Relaxed structures from a DFT study of Pd on Ta's site in LiTaO3 (R3c)

They can include metastable forms and reference structures, such as a clean host or a free molecule. Learned potentials proposed many of the starting structures, and made any amorphous part.

A periodic cell (Li16O48PdTa15, charge -3, atomic moments summing to 2 μB), relaxed in r2SCAN with forces of up to 0.38 eV/Å left:
80
Lattice="5.1374 -8.8982 0 -5.1374 -8.8982 0 -5.1374 -2.9661 -9.201" pbc="T T T"
Li -5.143 -11.809 -9.167
Li -7.657 -7.428 -9.165
Li -2.608 -7.442 -9.164
Li -0.001 -11.859 -9.017
Ta -5.138 -14.829 -8.492
Ta -7.728 -10.37 -8.485
Ta -2.565 -10.398 -8.479
Ta -5.121 -5.914 -8.486
O -4.219 -19.337 -7.63
O -1.689 -11.777 -7.63
O -4.366 -4.471 -7.623
O -4.143 -16.146 -7.491
O -6.778 -15.028 -7.49
O -1.629 -15.022 -7.484
O -4.489 -13.303 -7.495
O -6.722 -11.688 -7.484
O -4.246 -10.579 -7.523
O -1.92 -8.868 -7.491
O -7.04 -8.822 -7.526
O -4.122 -7.282 -7.523
Li -5.136 -8.893 -6.886
Li -2.495 -13.324 -6.822
Li -0.021 -8.966 -6.815
Li -2.619 -4.387 -6.809
Pd 0.002 -11.857 -6.282
Ta -2.575 -16.31 -6.186
Ta -5.135 -11.873 -6.18
Ta -2.565 -7.406 -6.181
O -3.563 -17.634 -5.212
O -3.248 -14.799 -5.209
O -6.107 -13.204 -5.207
O -3.498 -12.058 -5.207
O -5.776 -10.332 -5.207
O -3.573 -8.729 -5.203
O -6.067 -7.618 -5.198
O -0.924 -7.589 -5.205
O -3.215 -5.89 -5.213
O -1.031 -13.29 -5.058
O -3.383 -3.142 -5.055
O -0.72 -10.265 -5.046
Li -2.581 -10.395 -4.592
Li 2.562 -10.358 -4.587
Li -5.113 -5.924 -4.591
Li -0.002 -5.93 -4.491
Ta -2.52 -13.361 -3.902
Ta -5.14 -8.896 -3.862
Ta -0.034 -8.931 -3.903
Ta -2.578 -4.392 -3.894
Li 0.001 -11.857 -3.614
O -1.643 -18.011 -2.906
O 0.902 -13.56 -2.921
O -4.241 -13.547 -2.926
O -1.929 -11.794 -2.918
O -4.128 -10.205 -2.904
O 1.026 -10.232 -2.919
O -4.504 -7.362 -2.91
O 0.664 -7.357 -2.924
O -1.56 -5.798 -2.932
O -1.614 -14.688 -2.822
O -1.639 -9.052 -2.821
O -1.873 -2.949 -2.823
Li -2.558 -7.368 -2.227
Li 2.53 -7.421 -2.218
Li 0.035 -2.986 -2.219
Ta -0.014 -14.793 -1.567
Ta -2.527 -10.386 -1.573
Ta 2.543 -10.411 -1.569
Ta -0.001 -5.927 -1.625
O -3.561 -11.732 -0.658
O 1.891 -8.844 -0.661
O -3.469 -6.102 -0.66
O -0.995 -16.152 -0.612
O -3.217 -8.855 -0.609
O -1.004 -7.249 -0.629
O 1.639 -6.14 -0.626
O -0.644 -4.408 -0.627
O -0.927 -1.679 -0.604
O -0.669 -13.328 -0.533
O 1.605 -11.706 -0.531
O -0.941 -10.548 -0.526

A periodic cell (Li38O114PdTa37, charge -3, atomic moments summing to 1.9 μB), relaxed in r2SCAN:
190
Lattice="7.706 10.3812 4.6005 12.8434 -1.483 -4.6005 -5.1374 11.8642 -4.6005" pbc="T T T"
Li 7.71 10.375 -8.974
O 8.446 8.877 -7.621
O 6.033 10.492 -7.618
O 8.639 11.774 -7.619
Li 5.247 8.914 -6.81
Li 10.203 8.983 -6.808
Li 7.668 13.241 -6.807
Ta 10.269 5.943 -6.182
Ta 2.583 10.381 -6.182
Pd 7.707 10.381 -6.231
Ta 10.269 14.818 -6.182
O 12.205 3.007 -5.226
O 9.269 4.606 -5.225
O 6.77 5.723 -5.226
O 11.92 5.712 -5.227
O 4.425 7.423 -5.198
O 9.639 7.443 -5.197
O 6.617 8.894 -5.154
O 11.91 9.018 -5.197
O 1.557 9.069 -5.226
O -0.929 10.174 -5.225
O 4.196 10.178 -5.196
O 9.539 10.179 -5.155
O 1.925 11.918 -5.227
O 12.21 11.9 -5.226
O 6.965 12.069 -5.155
O 4.142 13.522 -5.225
O 9.286 13.523 -5.197
O 11.928 14.621 -5.227
O 6.786 14.703 -5.197
O 9.645 16.365 -5.227
O 11.846 17.964 -5.225
Li 10.281 2.965 -4.557
Li 7.715 7.424 -4.602
Li -0.001 11.858 -4.557
Li 5.143 11.853 -4.597
Li 10.262 11.864 -4.595
Li 12.841 16.316 -4.557
Li 2.557 7.435 -4.539
Li 12.833 7.393 -4.539
Li 7.731 16.314 -4.539
Ta 10.275 -0.017 -3.868
Ta 12.873 4.444 -3.892
Ta 7.706 4.452 -3.885
Ta -0.018 8.875 -3.892
Ta 5.221 8.891 -3.916
Ta 10.24 8.973 -3.915
Ta 2.572 13.345 -3.885
Ta 7.659 13.28 -3.915
Ta 12.84 13.344 -3.885
Ta -2.582 13.355 -3.868
Ta 10.264 17.823 -3.892
Ta 15.426 17.802 -3.868
O 8.594 -0.189 -2.932
O 5.801 1.535 -2.925
O 10.911 1.538 -2.916
O 3.58 3.122 -2.929
O 8.704 3.136 -2.924
O 13.851 3.115 -2.919
O 6.056 4.249 -2.93
O 11.201 4.244 -2.936
O 3.21 5.955 -2.902
O 8.349 5.982 -2.922
O 13.508 5.968 -2.922
O 0.983 7.564 -2.921
O 11.318 7.56 -2.918
O -1.659 8.694 -2.919
O 3.457 8.665 -2.919
O 8.624 8.688 -2.9
O 13.788 8.7 -2.901
O 0.645 10.424 -2.937
O 5.781 10.434 -2.901
O 16.056 10.438 -2.931
O -1.554 12.028 -2.915
O 3.575 12.025 -2.921
O 8.715 12.023 -2.901
O 13.842 12.018 -2.929
O 0.933 13.141 -2.925
O 11.196 13.139 -2.921
O 16.32 13.155 -2.925
O -1.891 14.898 -2.933
O 3.221 14.877 -2.93
O 8.345 14.92 -2.919
O 13.482 14.868 -2.926
O 16.416 16.435 -2.931
O 0.998 16.455 -2.924
O 6.122 16.489 -2.9
O 11.274 16.476 -2.936
O 3.483 17.584 -2.93
O 8.628 17.613 -2.921
O 13.763 17.578 -2.916
O 10.928 19.336 -2.92
O 6.104 7.544 -2.841
O 10.965 10.414 -2.843
O 6.051 13.188 -2.842
Li 7.717 1.492 -2.263
Li 0.004 5.925 -2.257
Li 10.282 5.947 -2.287
Li 15.415 5.937 -2.257
Li 2.579 10.366 -2.287
Li 7.708 10.381 -2.302
Li 0.004 14.815 -2.263
Li 10.258 14.828 -2.286
Li 15.398 14.833 -2.263
Li 7.699 19.278 -2.257
Li 5.127 5.916 -2.243
Li 12.861 10.379 -2.242
Li 5.13 14.845 -2.242
Ta 0.013 2.957 -1.573
Ta 5.141 2.96 -1.579
Ta 10.304 2.975 -1.58
Ta 7.697 7.415 -1.584
Ta 12.799 7.419 -1.608
Ta 17.983 7.429 -1.573
Ta 2.596 7.451 -1.608
Ta -0.004 11.834 -1.579
Ta 5.144 11.871 -1.583
Ta 10.28 11.855 -1.583
Ta 15.416 11.869 -1.579
Ta 2.563 16.313 -1.579
Ta 7.725 16.272 -1.608
Ta 12.821 16.331 -1.58
Ta 5.124 20.755 -1.573
O 1.686 2.778 -0.668
O 17.302 8.969 -0.669
O 4.133 19.396 -0.668
O 1.938 0.047 -0.631
O 4.162 1.634 -0.645
O 6.796 2.769 -0.625
O 4.501 4.502 -0.629
O 9.622 4.511 -0.634
O 1.562 6.096 -0.631
O 6.72 6.081 -0.597
O 11.848 6.081 -0.609
O 4.216 7.202 -0.609
O 9.355 7.212 -0.618
O 14.491 7.202 -0.631
O 1.913 8.947 -0.611
O 7.061 8.945 -0.609
O 12.206 8.948 -0.609
O 4.139 10.539 -0.617
O 9.274 10.54 -0.608
O 14.403 10.545 -0.628
O 19.54 10.553 -0.631
O 1.665 11.659 -0.633
O 6.786 11.66 -0.609
O 11.925 11.677 -0.597
O 17.055 11.685 -0.646
O 4.476 13.387 -0.598
O 9.628 13.393 -0.618
O 14.756 13.4 -0.626
O 1.57 14.976 -0.625
O 6.699 14.994 -0.608
O 11.835 14.974 -0.633
O 4.218 16.098 -0.629
O 9.361 16.117 -0.61
O 1.904 17.826 -0.647
O 7.069 17.847 -0.631
O 1.642 20.544 -0.631
Li 7.715 4.445 0.039
Li 2.583 4.461 0.024
Li 5.135 8.896 0.037
Li 10.278 8.895 0.037
Li 15.396 8.902 0.024
Li 2.563 13.341 0.039
Li 7.707 13.35 0.038
Li 12.844 13.355 0.04
Li 5.143 17.777 0.024
Ta 5.141 5.932 0.727
Ta 10.272 5.934 0.715
Ta 2.572 10.382 0.715
Ta 7.706 10.381 0.721
Ta 12.841 10.383 0.727
Ta 5.136 14.826 0.727
Ta 10.274 14.826 0.715
O 3.493 5.734 1.68
O 5.786 7.466 1.675
O 10.921 7.473 1.662
O 3.58 9.052 1.664
O 8.704 9.053 1.678
O 13.838 9.056 1.681
O 6.058 10.182 1.678
O 11.192 10.177 1.676
O 8.358 11.91 1.677
O 6.141 13.503 1.676
O 8.618 14.62 1.663
O 5.788 16.354 1.68
Li 7.703 7.405 2.348
Li 5.131 11.871 2.348
Li 10.285 11.865 2.348

A periodic cell (Li38O114PdTa37, charge -3, atomic moments summing to 1.9 μB), relaxed in r2SCAN:
190
Lattice="7.706 10.3812 4.6005 12.8434 -1.483 -4.6005 -5.1374 11.8642 -4.6005" pbc="T T T"
Li 7.707 10.382 -9.023
O 8.468 8.876 -7.622
O 6.025 10.475 -7.622
O 8.63 11.792 -7.622
Li 5.206 8.917 -6.819
Li 10.225 8.947 -6.812
Li 7.693 13.281 -6.819
Pd 7.708 10.381 -6.278
Ta 10.272 5.933 -6.18
Ta 2.575 10.383 -6.18
Ta 10.278 14.825 -6.181
O 12.207 3.006 -5.215
O 9.272 4.606 -5.212
O 6.779 5.727 -5.214
O 11.923 5.715 -5.22
O 4.45 7.439 -5.2
O 9.648 7.449 -5.203
O 11.886 9.03 -5.199
O 1.56 9.064 -5.219
O -0.928 10.175 -5.214
O 4.199 10.168 -5.202
O 1.927 11.916 -5.214
O 12.204 11.904 -5.214
O 4.143 13.513 -5.213
O 9.277 13.527 -5.203
O 11.928 14.622 -5.213
O 6.789 14.673 -5.2
O 9.643 16.366 -5.221
O 11.848 17.964 -5.213
O 6.68 8.959 -5.046
O 9.454 10.2 -5.047
O 6.991 11.979 -5.042
Li 10.283 2.964 -4.556
Li 7.739 7.417 -4.589
Li 5.125 11.837 -4.59
Li -0.001 11.859 -4.555
Li 10.261 11.889 -4.587
Li 12.845 16.317 -4.555
Li 2.557 7.427 -4.537
Li 12.842 7.396 -4.537
Li 7.726 16.318 -4.538
Ta 10.272 -0.02 -3.863
Ta 12.865 4.443 -3.886
Ta 7.708 4.459 -3.867
Ta -0.015 8.883 -3.885
Ta 5.189 8.877 -3.895
Ta 10.268 8.95 -3.894
Ta 2.578 13.341 -3.866
Ta 7.666 13.314 -3.895
Ta 12.836 13.342 -3.866
Ta -2.582 13.359 -3.863
Ta 10.271 17.816 -3.885
Ta 15.432 17.802 -3.863
Li 7.708 10.385 -3.595
O 8.595 -0.187 -2.921
O 5.801 1.536 -2.918
O 10.921 1.522 -2.894
O 3.582 3.124 -2.92
O 8.71 3.128 -2.916
O 13.85 3.117 -2.912
O 6.058 4.247 -2.921
O 11.202 4.241 -2.924
O 3.211 5.963 -2.901
O 8.342 5.977 -2.905
O 13.509 5.967 -2.915
O 11.316 7.546 -2.905
O 0.983 7.565 -2.913
O -1.655 8.695 -2.913
O 3.448 8.673 -2.907
O 8.626 8.666 -2.906
O 13.783 8.697 -2.9
O 0.644 10.426 -2.925
O 5.761 10.443 -2.905
O 16.056 10.438 -2.922
O -1.57 12.029 -2.893
O 3.576 12.034 -2.904
O 8.736 12.035 -2.905
O 13.845 12.02 -2.92
O 0.926 13.14 -2.917
O 11.205 13.133 -2.905
O 16.321 13.153 -2.918
O -1.888 14.898 -2.922
O 3.22 14.878 -2.922
O 8.359 14.925 -2.907
O 13.488 14.876 -2.918
O 16.416 16.433 -2.92
O 1 16.455 -2.917
O 6.129 16.485 -2.899
O 11.277 16.477 -2.923
O 3.486 17.583 -2.922
O 8.631 17.613 -2.914
O 13.773 17.592 -2.895
O 10.928 19.333 -2.913
O 6.087 7.548 -2.812
O 10.972 10.394 -2.813
O 6.065 13.201 -2.813
Li 7.711 1.49 -2.253
Li -0.002 5.922 -2.255
Li 10.274 5.941 -2.265
Li 15.422 5.933 -2.254
Li 2.581 10.376 -2.265
Li 0.007 14.82 -2.253
Li 10.268 14.822 -2.265
Li 15.403 14.828 -2.253
Li 7.701 19.285 -2.254
Li 5.129 5.912 -2.228
Li 12.866 10.381 -2.227
Li 5.127 14.846 -2.228
Ta 0.018 2.949 -1.568
Ta 5.145 2.957 -1.569
Ta 10.292 2.967 -1.577
Ta 2.587 7.442 -1.595
Ta 12.815 7.414 -1.594
Ta 17.988 7.435 -1.567
Ta 7.688 7.457 -1.569
Ta -0.005 11.848 -1.576
Ta 10.249 11.824 -1.568
Ta 5.188 11.859 -1.569
Ta 15.419 11.871 -1.569
Ta 2.561 16.312 -1.569
Ta 7.724 16.285 -1.594
Ta 12.836 16.325 -1.576
Ta 5.118 20.755 -1.567
O 1.691 2.785 -0.657
O 17.295 8.969 -0.658
O 4.139 19.389 -0.656
O 1.939 0.048 -0.618
O 4.163 1.632 -0.634
O 6.798 2.766 -0.619
O 4.501 4.5 -0.622
O 9.629 4.501 -0.623
O 1.564 6.094 -0.621
O 6.719 6.086 -0.591
O 11.849 6.08 -0.603
O 4.209 7.204 -0.598
O 9.352 7.209 -0.61
O 14.495 7.204 -0.621
O 1.915 8.948 -0.605
O 12.211 8.94 -0.598
O 4.14 10.545 -0.608
O 14.407 10.545 -0.621
O 19.542 10.551 -0.618
O 1.655 11.66 -0.622
O 11.923 11.672 -0.592
O 17.058 11.685 -0.635
O 4.484 13.387 -0.593
O 9.634 13.391 -0.61
O 14.759 13.401 -0.619
O 1.569 14.977 -0.618
O 6.707 15.001 -0.597
O 11.842 14.984 -0.621
O 4.218 16.1 -0.622
O 9.363 16.117 -0.604
O 1.906 17.827 -0.636
O 7.068 17.848 -0.622
O 1.644 20.545 -0.618
O 7.04 8.913 -0.531
O 9.314 10.535 -0.531
O 6.772 11.694 -0.531
Li 7.714 4.449 0.042
Li 2.585 4.462 0.037
Li 15.396 8.902 0.037
Li 2.57 13.341 0.042
Li 12.843 13.35 0.042
Li 5.144 17.775 0.038
Li 5.123 8.897 0.061
Li 10.285 8.882 0.06
Li 7.717 13.361 0.061
Ta 5.153 5.933 0.726
Ta 10.27 5.936 0.722
Ta 2.577 10.384 0.722
Ta 7.707 10.38 0.708
Ta 12.836 10.391 0.726
Ta 5.133 14.816 0.726
Ta 10.275 14.822 0.722
O 3.496 5.73 1.684
O 5.779 7.459 1.694
O 10.924 7.47 1.672
O 3.577 9.052 1.673
O 8.705 9.058 1.706
O 13.841 9.06 1.685
O 6.063 10.179 1.704
O 11.203 10.173 1.694
O 8.355 11.907 1.704
O 6.141 13.513 1.695
O 8.621 14.623 1.672
O 5.785 16.355 1.683
Li 7.702 7.408 2.345
Li 5.136 11.87 2.346
Li 10.283 11.862 2.345

A periodic cell (Li16O48PdTa15, charge -1), relaxed in r2SCAN with forces of up to 0.27 eV/Å left:
80
Lattice="5.1374 -8.8982 0 -5.1374 -8.8982 0 -5.1374 -2.9661 -9.201" pbc="T T T"
Li -5.131 -11.846 -9.177
Li -7.684 -7.424 -9.178
Li -2.581 -7.424 -9.179
Li 0.005 -11.861 -9.088
Ta -5.139 -14.832 -8.48
Ta -7.703 -10.385 -8.484
Ta -2.568 -10.381 -8.481
Ta -5.14 -5.932 -8.479
O -4.199 -19.476 -7.507
O -4.143 -16.157 -7.511
O -6.783 -15.024 -7.513
O -1.651 -15.038 -7.523
O -4.479 -13.303 -7.518
O -6.697 -11.704 -7.523
O -1.582 -11.695 -7.503
O -4.22 -10.587 -7.521
O -7.055 -8.841 -7.526
O -1.919 -8.843 -7.532
O -4.131 -7.262 -7.518
O -4.481 -4.423 -7.505
Li -5.136 -8.898 -6.878
Li -2.514 -13.333 -6.842
Li -0.014 -8.948 -6.843
Li -2.605 -4.408 -6.84
Pd 0.005 -11.869 -6.282
Ta -2.569 -16.32 -6.185
Ta -5.134 -11.87 -6.183
Ta -2.568 -7.418 -6.184
O -3.556 -17.634 -5.211
O -3.21 -14.783 -5.225
O -6.137 -13.188 -5.222
O -1.008 -13.189 -5.188
O -3.503 -12.061 -5.205
O -5.78 -10.33 -5.225
O -0.649 -10.328 -5.197
O -3.568 -8.744 -5.221
O -6.056 -7.617 -5.218
O -0.922 -7.624 -5.22
O -3.209 -5.899 -5.212
O -3.476 -3.171 -5.193
Li 0.012 -14.797 -4.616
Li -2.541 -10.405 -4.61
Li 2.544 -10.387 -4.607
Li 0.002 -5.932 -4.539
Ta -2.508 -13.338 -3.917
Ta -0.018 -8.958 -3.917
Ta -5.138 -8.9 -3.88
Ta -2.61 -4.402 -3.917
O -1.642 -17.991 -2.912
O -1.559 -14.684 -2.915
O -4.191 -13.562 -2.924
O 0.927 -13.559 -2.895
O -1.932 -11.815 -2.895
O -4.144 -10.222 -2.908
O 1.011 -10.216 -2.894
O -1.659 -9.103 -2.918
O -4.481 -7.374 -2.915
O 0.631 -7.384 -2.93
O -1.566 -5.746 -2.927
O -1.909 -2.904 -2.92
Li 0 -11.865 -2.301
Li -2.549 -7.393 -2.279
Li 2.542 -7.412 -2.274
Li 0.013 -2.991 -2.274
Ta -0.005 -14.84 -1.583
Ta -2.566 -10.377 -1.583
Ta 2.579 -10.391 -1.582
Ta 0.003 -5.934 -1.63
O -0.998 -16.162 -0.616
O -0.646 -13.301 -0.619
O -3.564 -11.69 -0.596
O 1.575 -11.709 -0.614
O -0.92 -10.579 -0.611
O 1.938 -8.859 -0.604
O -3.216 -8.845 -0.619
O -1.011 -7.245 -0.623
O 1.642 -6.152 -0.62
O -3.504 -6.137 -0.598
O -0.628 -4.396 -0.629
O -0.915 -1.682 -0.608

A periodic cell (Li16O48PdTa15, charge +1, atomic moments summing to 1.8 μB), relaxed in r2SCAN with forces of up to 0.57 eV/Å left:
80
Lattice="5.1374 -8.8982 0 -5.1374 -8.8982 0 -5.1374 -2.9661 -9.201" pbc="T T T"
Li -2.582 -16.321 -9.141
Li -5.111 -11.87 -9.146
Li -2.577 -7.387 -9.15
Ta -5.142 -14.831 -8.515
Ta -7.72 -10.391 -8.484
Ta -2.552 -10.397 -8.479
Ta -5.144 -5.914 -8.477
O -4.236 -19.47 -7.464
O -4.123 -16.123 -7.498
O -6.778 -15.056 -7.51
O -1.629 -15.009 -7.49
O -4.519 -13.291 -7.512
O -6.733 -11.688 -7.479
O -1.559 -11.724 -7.479
O -4.209 -10.6 -7.516
O -1.911 -8.885 -7.481
O -7.075 -8.84 -7.523
O -4.127 -7.246 -7.518
O -4.462 -4.392 -7.478
Li -5.12 -17.759 -6.875
Li -7.688 -13.361 -6.897
Li -2.604 -13.35 -6.904
Li -5.136 -8.899 -6.84
Pd 0.017 -11.87 -6.253
Ta -2.554 -16.322 -6.193
Ta -5.135 -11.857 -6.194
Ta -2.58 -7.424 -6.2
O -3.586 -17.618 -5.219
O -3.165 -14.748 -5.218
O -6.153 -13.179 -5.207
O -3.478 -12.089 -5.217
O -5.763 -10.331 -5.217
O -3.574 -8.727 -5.211
O -6.061 -7.631 -5.214
O -0.921 -7.638 -5.213
O -3.197 -5.865 -5.233
O -0.899 -13.167 -5.128
O -0.679 -10.418 -5.14
O -3.543 -3.114 -5.136
Li -2.549 -19.22 -4.586
Li -5.126 -14.828 -4.612
Li -2.603 -10.393 -4.592
Li -5.098 -5.981 -4.603
Ta -5.137 -8.899 -3.855
Ta 0.009 -8.834 -3.878
Ta -2.532 -4.483 -3.88
Ta -2.642 -13.35 -3.847
Li -0.006 -11.85 -3.298
O 0.904 -13.559 -2.956
O 1.008 -10.213 -2.95
O -1.651 -18.017 -2.913
O -1.588 -14.651 -2.904
O -4.249 -13.54 -2.884
O -1.932 -11.811 -2.926
O -4.122 -10.211 -2.904
O -1.625 -9.096 -2.91
O -4.506 -7.355 -2.913
O 0.661 -7.346 -2.895
O -1.577 -5.785 -2.882
O -1.928 -2.932 -2.915
Li -2.608 -7.438 -2.271
Li 2.595 -7.437 -2.272
Li -0.002 -2.919 -2.255
Ta -0.023 -14.799 -1.576
Ta -2.531 -10.384 -1.572
Ta 2.549 -10.42 -1.578
Ta -0.004 -5.934 -1.521
O -1.007 -16.153 -0.615
O -0.673 -13.324 -0.566
O -3.57 -11.676 -0.592
O 1.601 -11.713 -0.568
O -0.936 -10.542 -0.555
O 1.94 -8.862 -0.606
O -3.207 -8.832 -0.622
O -0.999 -7.255 -0.574
O -3.519 -6.136 -0.589
O 1.64 -6.132 -0.575
O -0.646 -4.399 -0.585
O -0.922 -1.69 -0.609
Li -5.131 -8.899 -0.006

A periodic cell (Li16O48PdTa15, charge -2, atomic moments summing to 1 μB), relaxed in r2SCAN with forces of up to 0.30 eV/Å left:
80
Lattice="5.1374 -8.8982 0 -5.1374 -8.8982 0 -5.1374 -2.9661 -9.201" pbc="T T T"
Li -5.14 -11.842 -9.192
Li -7.675 -7.419 -9.19
Li -2.582 -7.439 -9.182
Li 0.018 -11.906 -8.999
Ta -5.139 -14.833 -8.484
Ta -7.709 -10.383 -8.479
Ta -2.561 -10.389 -8.472
Ta -5.119 -5.959 -8.494
O -4.38 -4.493 -7.644
O -4.185 -19.469 -7.511
O -4.14 -16.158 -7.517
O -6.783 -15.032 -7.522
O -1.64 -15.043 -7.518
O -4.479 -13.307 -7.517
O -6.689 -11.703 -7.522
O -1.592 -11.713 -7.53
O -4.22 -10.585 -7.517
O -7.048 -8.844 -7.522
O -1.912 -8.848 -7.524
O -4.125 -7.302 -7.533
Li -5.132 -8.9 -6.891
Li -2.457 -13.337 -6.816
Li -0.031 -9.006 -6.79
Li -2.633 -4.375 -6.823
Pd 0 -11.871 -6.26
Ta -2.578 -16.314 -6.189
Ta -5.129 -11.876 -6.185
Ta -2.557 -7.408 -6.18
O -3.562 -17.628 -5.21
O -3.215 -14.784 -5.227
O -6.126 -13.192 -5.224
O -1.03 -13.223 -5.186
O -3.501 -12.053 -5.204
O -5.78 -10.331 -5.223
O -0.742 -10.173 -5.163
O -3.571 -8.731 -5.214
O -6.061 -7.618 -5.214
O -0.929 -7.55 -5.205
O -3.231 -5.893 -5.223
O -3.444 -3.184 -5.186
Li -2.565 -10.382 -4.605
Li 2.527 -10.389 -4.625
Li -5.131 -5.898 -4.636
Li 0.015 -5.916 -4.508
Ta -2.496 -13.333 -3.915
Ta -0.052 -8.959 -3.914
Ta -5.142 -8.896 -3.888
Ta -2.612 -4.395 -3.917
O -1.643 -17.987 -2.91
O -1.566 -14.687 -2.897
O -4.193 -13.551 -2.939
O 0.923 -13.557 -2.89
O -1.911 -11.801 -2.91
O -4.138 -10.216 -2.921
O 1.004 -10.216 -2.899
O -4.483 -7.374 -2.913
O 0.645 -7.352 -2.939
O -1.57 -5.752 -2.938
O -1.907 -2.905 -2.914
O -1.659 -9.063 -2.848
Li 0.007 -11.858 -2.293
Li 2.524 -7.406 -2.256
Li 0.023 -3.004 -2.253
Li -2.542 -7.374 -2.249
Ta -0.006 -14.847 -1.583
Ta -2.574 -10.377 -1.583
Ta 2.579 -10.387 -1.587
Ta 0.009 -5.944 -1.644
O -3.565 -11.743 -0.672
O -0.647 -4.411 -0.662
O -0.993 -16.166 -0.611
O -0.644 -13.306 -0.616
O 1.567 -11.708 -0.619
O -0.926 -10.587 -0.604
O -3.224 -8.858 -0.605
O 1.927 -8.855 -0.616
O -1.008 -7.249 -0.627
O 1.648 -6.152 -0.625
O -3.495 -6.137 -0.609
O -0.925 -1.696 -0.621

A periodic cell (Li16O48PdTa15, atomic moments summing to 0.9 μB), relaxed in r2SCAN with forces of up to 0.42 eV/Å left:
80
Lattice="5.1374 -8.8982 0 -5.1374 -8.8982 0 -5.1374 -2.9661 -9.201" pbc="T T T"
Li 0.011 -11.856 -9.172
Li -2.566 -16.327 -9.146
Li -5.122 -11.852 -9.143
Li -2.583 -7.401 -9.148
Ta -5.138 -14.828 -8.505
Ta -7.725 -10.389 -8.48
Ta -2.553 -10.392 -8.481
Ta -5.144 -5.908 -8.477
O -4.226 -19.466 -7.487
O -4.129 -16.135 -7.498
O -6.776 -15.045 -7.5
O -1.63 -15.017 -7.493
O -4.503 -13.298 -7.502
O -6.722 -11.691 -7.493
O -1.571 -11.72 -7.482
O -4.212 -10.596 -7.518
O -1.921 -8.872 -7.494
O -7.066 -8.838 -7.523
O -4.128 -7.244 -7.516
O -4.47 -4.39 -7.486
Li -2.57 -13.342 -6.866
Li 0.004 -8.891 -6.87
Li -2.568 -4.443 -6.876
Li -5.137 -8.897 -6.848
Pd 0 -11.865 -6.256
Ta -2.562 -16.321 -6.19
Ta -5.138 -11.86 -6.186
Ta -2.577 -7.418 -6.192
O -3.578 -17.628 -5.217
O -3.195 -14.77 -5.217
O -6.162 -13.178 -5.214
O -3.501 -12.073 -5.208
O -5.773 -10.326 -5.219
O -3.575 -8.731 -5.213
O -6.063 -7.622 -5.208
O -0.922 -7.638 -5.213
O -3.203 -5.877 -5.22
O -0.94 -13.165 -5.113
O -0.67 -10.401 -5.133
O -3.543 -3.12 -5.121
Li -2.563 -19.243 -4.6
Li -2.594 -10.395 -4.609
Li -5.113 -5.939 -4.601
Li 0.003 -5.926 -4.582
Ta -2.583 -13.352 -3.892
Ta -5.139 -8.896 -3.855
Ta 0.003 -8.87 -3.887
Ta -2.558 -4.468 -3.881
Li -0.011 -11.869 -3.401
O -1.649 -18.012 -2.908
O -1.58 -14.661 -2.896
O 0.924 -13.563 -2.916
O -4.222 -13.547 -2.903
O -1.935 -11.806 -2.92
O -4.128 -10.208 -2.9
O 1.009 -10.222 -2.934
O -1.63 -9.092 -2.903
O -4.501 -7.36 -2.908
O 0.658 -7.362 -2.904
O -1.565 -5.78 -2.9
O -1.92 -2.93 -2.909
Li -2.591 -7.421 -2.26
Li 2.587 -7.43 -2.261
Li 0.009 -2.941 -2.263
Ta -0.018 -14.794 -1.572
Ta -2.528 -10.387 -1.575
Ta 2.546 -10.419 -1.578
Ta 0.003 -5.929 -1.556
O -1.006 -16.157 -0.613
O -0.673 -13.327 -0.553
O -3.565 -11.679 -0.592
O 1.606 -11.712 -0.556
O 1.936 -8.864 -0.604
O -3.205 -8.837 -0.62
O -0.999 -7.244 -0.591
O -3.511 -6.135 -0.593
O 1.643 -6.137 -0.588
O -0.637 -4.394 -0.599
O -0.922 -1.685 -0.608
O -0.936 -10.543 -0.548

A periodic cell (Li16O48PdTa15, charge -4, atomic moments summing to 1 μB), relaxed in r2SCAN with forces of up to 0.26 eV/Å left:
80
Lattice="5.1374 -8.8982 0 -5.1374 -8.8982 0 -5.1374 -2.9661 -9.201" pbc="T T T"
Li -5.147 -11.8 -9.178
Li -7.647 -7.432 -9.169
Li -2.614 -7.446 -9.171
Li 0.011 -11.892 -8.952
Ta -5.141 -14.827 -8.485
Ta -7.73 -10.376 -8.487
Ta -2.558 -10.4 -8.478
Ta -5.104 -5.935 -8.506
O -1.686 -11.79 -7.651
O -4.267 -4.527 -7.731
O -4.22 -19.321 -7.64
O -4.146 -16.152 -7.49
O -6.776 -15.025 -7.488
O -1.623 -15.027 -7.47
O -4.479 -13.309 -7.488
O -6.714 -11.689 -7.478
O -4.24 -10.582 -7.52
O -1.915 -8.867 -7.483
O -7.038 -8.825 -7.523
O -4.118 -7.31 -7.533
Li -5.133 -8.897 -6.898
Li -2.445 -13.322 -6.801
Li -0.034 -9.008 -6.781
Li -2.643 -4.36 -6.789
Pd 0.004 -11.867 -6.272
Ta -2.58 -16.296 -6.193
Ta -5.139 -11.882 -6.183
Ta -2.556 -7.398 -6.176
O -3.57 -17.637 -5.218
O -3.258 -14.804 -5.202
O -6.102 -13.209 -5.204
O -3.5 -12.057 -5.203
O -5.773 -10.335 -5.205
O -3.577 -8.717 -5.201
O -6.073 -7.622 -5.193
O -0.922 -7.54 -5.196
O -3.228 -5.886 -5.217
O -1.049 -13.332 -5.065
O -3.355 -3.145 -5.064
O -0.837 -10.152 -5.025
Li -2.63 -10.383 -4.572
Li 2.554 -10.355 -4.597
Li -5.114 -5.929 -4.598
Li 0.003 -5.918 -4.464
Ta -2.521 -13.355 -3.898
Ta -5.146 -8.888 -3.863
Ta -0.027 -8.923 -3.9
Ta -2.585 -4.398 -3.887
Li -0.009 -11.847 -3.679
O -1.644 -18.01 -2.905
O 0.888 -13.555 -2.926
O -4.258 -13.545 -2.935
O -1.914 -11.782 -2.931
O 1.028 -10.253 -2.937
O -4.117 -10.197 -2.92
O -4.504 -7.359 -2.91
O 0.673 -7.323 -2.914
O -1.561 -5.807 -2.93
O -1.621 -14.683 -2.805
O -1.618 -9.029 -2.759
O -1.871 -2.953 -2.815
Li -2.546 -7.362 -2.205
Li 2.518 -7.413 -2.205
Li 0.047 -2.993 -2.214
Ta -0.02 -14.795 -1.567
Ta -2.521 -10.375 -1.577
Ta 2.539 -10.413 -1.571
Ta 0.005 -5.933 -1.634
O -3.558 -11.767 -0.718
O 1.882 -8.846 -0.669
O -3.464 -6.098 -0.669
O -0.988 -16.153 -0.608
O -3.226 -8.859 -0.601
O -1.003 -7.244 -0.626
O 1.646 -6.141 -0.625
O -0.656 -4.411 -0.644
O -0.937 -1.682 -0.608
O -0.669 -13.33 -0.526
O 1.603 -11.711 -0.528
O -0.94 -10.553 -0.514
